Calculated properties

potassium tantalum niobium oxide K2TaNbO6 (space group Amm2, No. 38), -0.75% biaxial strain in the (001) plane | DFT (PBEsol) | mean atomic volume: 12.6 Å³/atom
Si4GeC2Sn (space group Pm, No. 6) | GFN1-xTB (tight binding) | mean atomic volume: 16.6 Å³/atom
ScGe2TaO6 (space group Fm-3m, No. 225), at 3 GPa | DFT (PBEsol) | mean atomic volume: 12.5 Å³/atom
cadmium tin telluride CdSnTe2 (space group P4mm, No. 99) | DFT-LDA | mean atomic volume: 29.0 Å³/atom
MgZnO2 (space group R-3m), -1% uniaxial strain along [0001] | CHGNet 0.3.0 (machine-learned potential) | mean atomic volume: 9.8 Å³/atom
TiPtS4 (space group P3m1) | PBE+D3(BJ) | mean atomic volume: 18.8 Å³/atom
PbSiGe2 (space group P3m1, No. 156) | DFT (PBE) | mean atomic volume: 27.3 Å³/atom
Pt-Fe-Ni compound Pt7FeNi8 (space group Fmmm, No. 69) | MACE-MPA-0 (machine-learned potential) | mean atomic volume: 13.2 Å³/atom
Zr2PbO3 (space group P-6m2), at 9 GPa | PET-OMat-S (machine-learned potential) | mean atomic volume: 13.7 Å³/atom
silver zinc indium selenide AgZn2InSe4 (space group I-42m, No. 121) | DFT (PBEsol) | mean atomic volume: 24.7 Å³/atom
AgAsO2 (space group C2, No. 5), +1% uniaxial strain along [001] | DFT (PBEsol) | mean atomic volume: 16.3 Å³/atom
scandium gallium bismuth oxide Sc2GaBiO6 (space group Cm, No. 8) | DFT (PBEsol) | mean atomic volume: 11.8 Å³/atom
Nb2MnB2 (space group P4/mbm) | DFT (PBEsol) | mean atomic volume: 11.0 Å³/atom
lithium bismuth niobium oxide Li2BiNbO6 (space group P4/m, No. 83), at 4 GPa | r²SCAN+SOC | mean atomic volume: 11.7 Å³/atom
CsCl-type YRh | DFT (PBEsol) | mean atomic volume: 19.3 Å³/atom; vs experimental value: volume = 19.77 Å³/atom (diffraction)
CdMnTe2 (space group Cm), +3% uniaxial strain along [100] | DFT (PBEsol) | mean atomic volume: 31.7 Å³/atom
cobalt platinum palladium silicide CoPtPd2Si4 (space group Pm, No. 6), +2% uniaxial strain along [010] | DFT (PBEsol) | mean atomic volume: 13.9 Å³/atom
indium gallium aluminum phosphide In2GaAl4P7 (space group Imm2, No. 44), +1% biaxial strain in the (001) plane | MACE-MPA-0 (machine-learned potential) | mean atomic volume: 22.5 Å³/atom
strontium cobalt iridium oxide Sr3CoIrO6 (space group R-3c, No. 167), +4.5% biaxial strain in the (0001) plane | DFT (PBEsol) | mean atomic volume: 14.0 Å³/atom
lithium silver aluminum oxide LiAg3Al4O8 (space group C2, No. 5) | DFT (PBEsol) | mean atomic volume: 12.4 Å³/atom
strontium lead tin oxide Sr2PbSnO6 (space group Fm-3m, No. 225) | DFT-LDA | mean atomic volume: 14.1 Å³/atom
zirconium vanadium nitride ZrVN2 (space group P4/mmm, No. 123), +0.75% uniaxial strain along [110] | DFT (PBEsol) | mean atomic volume: 10.4 Å³/atom
Ti2NBr (space group P-6m2, No. 187) | DFT (PBE) | mean atomic volume: 13.8 Å³/atom
lanthanum platinum boride LaPt3B (space group P6/mmm, No. 191), -1.6% biaxial strain in the (0001) plane | DFT (r2SCAN) | mean atomic volume: 17.4 Å³/atom
Zr2NS (space group R-3m, No. 166) | DFT-LDA | mean atomic volume: 14.5 Å³/atom
Li-Ca-Hg-Sn compound Li4CaHgSn2 (space group R-3m, No. 166) | MACE-MPA-0 (machine-learned potential) | mean atomic volume: 21.0 Å³/atom
lanthanum yttrium platinum silicide LaYPt4Si4 (space group Cmmm, No. 65), -1% uniaxial strain along [100] | DFT (PBEsol) | mean atomic volume: 17.8 Å³/atom
ordered Ga0.5Al0.5N (space group P3m1, No. 156), P3m1 order with 50% unlike pairs | DFT (PBE) | mean atomic volume: 11.2 Å³/atom
copper indium tin antimonide Cu3In5Sn3Sb (space group Amm2, No. 38), -0.8% uniaxial strain along [010] | revPBE+D3(BJ) | mean atomic volume: 23.3 Å³/atom
Ni-Ag compound NiAg (space group R-3m, No. 166), +1.5% uniaxial strain along [0001] | EAM (force field) | mean atomic volume: 14.6 Å³/atom
Ca3Mn2O7 (space group Cmcm), -1.2% uniaxial strain along [001] | DFT (PBE) | mean atomic volume: 11.3 Å³/atom; vs experimental value: unstrained Ca3Mn2O7 (Cmcm): volume = 11.21 Å³/atom (diffraction)
tantalum carbide (space group P63mc, No. 186), started as P63mc (form 1) | DFT (PBEsol) | mean atomic volume: 13.7 Å³/atom; vs experimental value: TaC (Fm-3m): volume = 11.04 Å³/atom (diffraction)